Within DFT (PBEsol), the neutral Vac_Se defect (next to 1 Cd and 3 Zn) in Cd2ZnSe2Te (space group Cm, #8) (supercell of 36 atoms) is found to have a theoretical largest eigenvalue gap in the neighborhood of the Fermi level of 0.777 eV and a theoretical HOMO-LUMO energy gap ΔE_HL of 0.777 eV.
The Ga_Cd defect (next to 6 Se) in ordered SnCdS0.5Se1.5 (space group Pm, #6) (25% Ga doping) was studied in SCAN, where its density of states N(E) averaged over approximately E_F ± 0.4 eV equals 0.158 states/eV per atom.
Within PBE+U, F substituting for O in TiSiO4 (space group F-43m) (25% F) is found to have a total magnetic moment per cell of 1 μ_B and a largest atomic spin magnetic moment of 0.903 μ_B.
A sheet of Sn2Te3Se was studied in PET-OMAD-S (machine-learned potential), where its ΔH_f equals -0.12 eV per atom.
Within WC, WVO4 (space group Cmmm, #65) is found to have a magnetization M of 0.35 Bohr magnetons per atom.
the Al6As5P (010) surface (space group Cm, #8) (18.1 Å thick film) was studied in DFT (PBE), where its EA equals 4.37 eV.
Within DFT (PBEsol), the neutral Vac_C defect in Ga13C2 (space group R-3m, #166) (Ga-rich limit, 30-atom supercell) is found to have a formation energy of 0.98 eV.
Within HSE06@PBE, a sheet of HfZr2Se6 (space group C2/m) (1 layer) is found to have an EA of 4.70 eV.
the GeS (11-20) surface (space group R3m, #160) (5.6 Å thick film) was studied in DFT (PBEsol), where its specific surface energy equals 0.44 J/m².
Within DFT (r2SCAN), the Cs2PdPt2Se4 (110) surface (space group Fmmm, #69) (8.6 Å thick film) is found to have a mean nearest-neighbour (NN) spacing of 2.698 angstrom, an extent of the slab's atomic coordinates along the surface normal of 7.241 angstrom and a closest atom–atom distance of 2.347 angstrom.
Within SevenNet-l3i5 (machine-learned potential), the As_Te defect (site 5 of 5) in ordered Hg0.8Zn0.2Te (space group Cm, #8) (1 of 15 replaced) is found to have a ΔE_sub of 0.45 eV.
The P_S defect in PtS2 (space group P-3m1, #164) ((0001)-oriented, in-plane biaxial strain of -0.8%, 1 of 18 sites doped) was studied in DFT (r2SCAN) (remark: doubtful), where its total magnetic moment per cell equals 0.460 μ_B and its largest atomic spin magnetic moment equals 0.080 μ_B.
Within EAM (force field), the (110) surface of L10 PdPt (space group P4/mmm) (17.5 Å film) is found to have a specific surface energy of 2.01 J/m².
Within DFT (PBEsol), the neutral Vac_N defect (next to 1 B) in AlBN2 (space group P3m1, #156) (supercell of 36 atoms) is found to have a total magnetic moment per cell of 1 μ_B and a largest atomic spin magnetic moment of 0.163 μ_B.
Within DFT (r2SCAN), ThHg2 (space group P6_3/mmc, #194) is found to have a ΔH_f of -0.37 eV per atom.
Within CHGNet 0.3.0 (machine-learned potential), the ZB InP (110) surface (12.5 Å thick film) is found to have a specific surface energy of 0.20 J/m². As measured, it has a surface energy of 0.86 J/m² ((110) face, fracture surface energy).
Within revPBE, epsilon-FeSi (space group P213) is found to have a theoretical HOMO-LUMO energy gap ΔE_HL of 0.148 eV.
Within DFT (PBE), the NiPd (10-10) surface (space group P-3m1, #164) (9.3 Å thick film) is found to have a mean nearest-neighbour (NN) spacing of 2.494 angstrom, an extent of the slab's atomic coordinates along the surface normal of 7.862 angstrom and a closest atom–atom distance of 2.406 angstrom.
the Ta2VC3 (010) surface (space group Immm, #71) (10.9 Å thick film) was studied in DFT (PBE) (remark: doubtful: it includes the strain energy of another functional's geometry), where its specific surface energy equals 1.48 J/m².
Within DFT (PBE), Zr3Si3N8 (space group R3) is found to have a m_e* of 1.07 m_0.
the RhCoAl2 (110) surface (space group P4/mmm, #123) (4.2 Å thick film) was studied in DFT (PBE) (remark: doubtful), where its spin polarization P close to the Fermi level equals -48.91 %.
Bi2SeTe2 (space group R3m) was studied in rev-vdW-DF2, where its ΔH_f equals -0.27 eV per atom. In the lab, Bi2SeTe2 (R-3m) shows a formation enthalpy of -102 kJ/mol (at 298 K, by electromotive force measurements).
fluorite-type AuGa2 was studied in DFT (PBEsol), where its volume equals 18.8 Å3/atom. Measurements on it find a volume of 18.57 Å³/atom (diffraction).
Within DFT (r2SCAN), the CoPt2Cu (110) surface (space group Pmmm, #47) (8.6 Å thick film) is found to have a density of states N(E) averaged over approximately E_F ± 0.2 eV of 0.681 states/eV per atom and a largest atomic spin magnetic moment of 2.245 μ_B.
Within DFT (r2SCAN), the Fe_Co defect in TiCoNiSi6 (space group P3m1, #156) (1 of 4 replaced) is found to have a ΔE_sub of 0.79 eV.
Within DFT (PBE), Sc2Hf2CuAg3 (space group I4mm, #107) is found to have a density of states N(E) averaged over approximately E_F ± 0.4 eV of 1.048 states/eV per atom.
the RuVO4 (010) surface (space group Cmmm, #65) (13.1 Å thick film) was studied in DFT (PBEsol), where its WF equals 6.39 eV.
Within PBE+D3(BJ), a 2D form of HfSTe (space group P3m1, #156) (layer count 1) is found to have a density of states N(E) averaged over approximately E_F ± 0.2 eV of 0.224 states/eV per atom.
the MoRu3 (0001) surface (space group P6_3/mmc, #194) (8.6 Å thick film) was studied in DFT (LDA), where its density of states N(E) averaged over approximately E_F ± 0.2 eV equals 0.992 states/eV per atom.
The Cl_C defect in TiTaC2 (space group R-3m, #166) (1 of 14 replaced) was studied in SCAN, where its density of states N(E) averaged over approximately E_F ± 0.4 eV equals 0.275 states/eV per atom.
Within DFT (r2SCAN), the neutral As_P defect in In4N2PAs (space group I-42m, #121) (32-atom cell, μ_i = μ_i(pure element)) is found to have a formation energy of 0.19 eV.
the InGaO3 (0001) surface (space group R-3, #148) (4.7 Å thick film) was studied in PBE0@PBE, where its theoretical direct gap E_g,dir equals 3.741 eV. As measured, bulk InGaO3 (β-Ga2O3 type, C2/m) has a band gap of 3.3 eV (approximate).